Computed values

rhombohedral AlInN2 (R3m, #160), +0.8% equibiaxial strain in (0001) / PET-OMAD-S (machine-learned potential) / strain energy per atom 1.640 meV per atom / average in-plane normal stress (+ tensile, − compressive) 2.501 GPa
wurtzite aluminium arsenide / r2SCANh / computed band gap Eg 2.58 eV [experiment: AlAs (zincblende, F-43m): band gap 2.15 eV (300 K, indirect, excitonic gap, photoluminescence)]
rock-salt ScS (Fm-3m), at 4 GPa / MACE-MPA-0 (machine-learned potential) / volume per atom 17.0 Å³ per atom [experiment: ScS (Fm-3m) at ambient pressure: volume 17.23 Å³/atom (diffraction)]
Lu (P63/mmc), at 8 GPa / GGA-PBE / computed band gap Eg 0.00 eV [experiment: Lu (P63/mmc) at ambient pressure: band gap 0 eV (a metal, no gap)]